Calculated properties

With rVV10, we obtain for Vac_Se^0 in WNbSe2Te2 in P-6m2, no. 187 (24-atom supercell) an average displacement of first-nearest-neighbor atoms away from the defect site of -0.049 Å and a largest displacement of a host atom of 0.059 Å. With r²SCAN, we obtain for Ga_Sn in SnKAs in P63mc, no. 186 (1-in-8 replacement) a cell length a of 4.141 Å, a unit-cell edge length c of 12.64 Å, a ⟨d⟩ from the doped site to its 3 NNs of 2.533 Å and an atomic volume change ΔΩ/Ω0 of -1.211 %. With PBE, we obtain for CuPt-ordered GaInSb2 (11-20) in R3m, no. 160 (6.8 Å thick layer) an average distance from each atom to its closest neighbor of 2.735 Å, a separation of the film's two opposite outermost atomic planes of 5.246 Å and a shortest interatomic distance of 2.674 Å. With LAK, we obtain for a freestanding sheet of 1T-HfSe2 in P-3m1, no. 164 (4L) an E_vac − E_VBM of 5.83 eV. Calculations on a neutral S vacancy (site 2 of 3) in W2S3Se in Pmn21 (24-atom cell) with HSE06@PBE yield a calculated maximum bandgap in the neighbourhood of the Fermi energy of 0.802 eV and a calculated ε(lowest unoccupied) − ε(highest occupied) of 0.802 eV. Calculations on the (11-20) surface of Cd2ZnSTe2 in P3m1 (8.6 Å film) with HSE06@PBE yield an E_vac − E_VBM of 5.88 eV. Calculations on a freestanding sheet of NiFe3I4Br4 with LDA (remark: doubtful) yield a work function φ of 5.17 eV. With PW91, we obtain for Li18Si5Ge3 in P3m1, no. 156 a volume of 15.5 Å³/atom. Calculations on Hf substituting for W in WMoGe2Si2 in Amm2 (25% Hf) with PBEsol yield a mean density of states in a window of roughly ±0.4 eV centred on EF of 0.245 states/eV per atom. Calculations on Vac_O^0 (site 1 of 3) in GeSi3O8 in Cmmm, no. 65 (24-atom supercell, referenced to the pure elements) with LDA (remark: doubtful: it includes the strain energy of another functional's geometry) yield a formation enthalpy of 5.96 eV. Calculations on hcp Al in P63/mmc with EAM (force field) yield a volume of 17.0 Å³/atom. In the lab, Al (Fm-3m) shows a volume of 16.60 Å³/atom (diffraction). With PBEsol, we obtain for CuRh2Se4 in I41/amd a mean density of states in a window of roughly ±0.4 eV centred on EF of 0.440 states/eV per atom.